crystal; symmetry; system; functional; remark; result; lab value
Cu3Au-type Cu₃Pt; -; pressure: 4.5 GPa; r2SCAN+rVV10; doubtful; "electronic density of states near the Fermi level (within about 0.2 eV) 0.424 states/eV per atom; Fermi-surface average of vF 5.588 10⁵ m/s"; -
rock-salt ClLi; -; -; PBEsol; without LO-TO splitting; highest Γ-point phonon frequency 207 1/cm; ClLi (Fm-3m): highest zone-centre phonon = 201 cm⁻¹ (film, far-infrared transmission)
ordered AlAs₀.₅Sb₀.₅; P4̄m2; -; PBEsol; -; V/N 26.0 Å^3/atom; -
RuSe₂ (ruthenium selenide); Pnnm; cell parameters taken from FeSe₂; PBEsol; -; "mean nearest-neighbor separation 2.341 Å; Ru-site bond length averaged over the 6 nearest neighbours 2.357 Å"; -
rock-salt SrO; Fm-3m; -1% biaxial strain in the (001) plane; PBEsol; without LO-TO splitting; highest Γ-point phonon frequency 226 1/cm; unstrained SrO (Fm-3m): highest zone-centre phonon = 224 cm⁻¹
BeTe; F-43m; -; WC; -; hole eff. mass (directional harmonic avg.) 0.277 mₑ; -
epsilon-H₂Hf; I4/mmm; -0.8% (001) biaxial strain; PBEsol; -; electron-phonon resistivity at 300 K 13.2 micro-ohm cm; -
InGa₂N₃ (indium gallium nitride); P3m1; -; PET-OMAD-S (machine-learned potential); -; "elastic stiffness constant C44 61.86 GPa; Poisson's ratio from the Hill-averaged bulk and shear moduli 0.295; Vickers hardness HV from an empirical formula 11.29 GPa; vL (polycrystal) 6.318 km s⁻¹; transverse acoustic velocity vT in polycrystalline form 3.407 km s⁻¹; elastic Debye temperature θD 484.9 K"; -